DFT results

Formula & Symmetry & Case & Method & Average volume per atom [A^3/atom] & expt. \\
\hline
PtMg2 & Fm-3m & - & PBEsol & 20 & - \\
rhombohedral barium titanate & R3m & (10-10) biaxial strain, ε = +1% & mBEEF & 13 & unstrained BaTiO3 (R3m): volume = 12.85 Å³/atom (diffraction) \\